Computed values

crystal  space group  case  method  remark  result  measured
Ba2SrTi3O9  Cm  +4.5% [001]/[100] shear strain  optB88-vdW  -  calculated smallest valence-to-conduction band gap at the same k-point 2.448 eV  -
KGaOS  Pmm2  -  LDA  without LO-TO splitting  highest optical phonon frequency at Γ 472 cm^-1  -
MoFe7  P-6m2  -  r2SCAN  doubtful: it relaxed to a cell whose proportions differ from the given one's by over 8%  DOS near E_F (about ±0.2 eV) 0.892 states/eV per atom; spin polarization near the Fermi level -52.05 %; largest local spin magnetic moment μ_spin 3.022 μ_B  -
Mn2Ag2AsS6  C2  -  r2SCAN  doubtful  DOS near E_F (about ±0.4 eV) 0.278 states/eV per atom; spin polarization near the Fermi level 74.98 %  -
Nb3Sb2  R-3m  -  PBEsol  -  average volume per atom 20.8 Å^3/atom  -
LaY2Co2B2O3  I4/mmm  -  PBEsol  -  average volume per atom 12.3 Å^3/atom  -
Cd2HfTiO6  R3  uniaxially strained by -1.5% along [0001]  r2SCAN  -  elastic strain energy 1.438 meV atom⁻¹; σ (uniaxial, tension positive) -2.334 GPa  -
AgC5N6H3  P2_1/c  -  r²SCAN+rVV10+SOC  -  average volume per atom 10.2 Å^3/atom  volume = 10.72 Å³/atom (273 K, diffraction)
NaCl-type YP  -  -  PET-MAD-S 1.6 (machine-learned potential)  -  Hill shear modulus 59.77 GPa; VRH Young's modulus 143.9 GPa; elastic constant C11 201.2 GPa; elastic constant C12 20.80 GPa; elastic constant C44 45.12 GPa; isotropic Poisson ratio (VRH) 0.204  -
PtPdV6Si4  Pm  uniaxially strained by -2% along [010]  PET-OMat-S (machine-learned potential)  -  elastic strain energy 1.986 meV atom⁻¹; σ (uniaxial, tension positive) -2.083 GPa  -
CaRh3Sn2  P6/mmm  -  MS1  doubtful  DOS near E_F (about ±0.2 eV) 0.359 states/eV per atom  -
L12 TaCo3  Pm-3m  uniaxially strained by -1.5% along [111]  EAM (force field)  -  average volume per atom 12.3 Å^3/atom  unstrained TaCo3 (Pm-3m): volume = 12.36 Å³/atom (diffraction)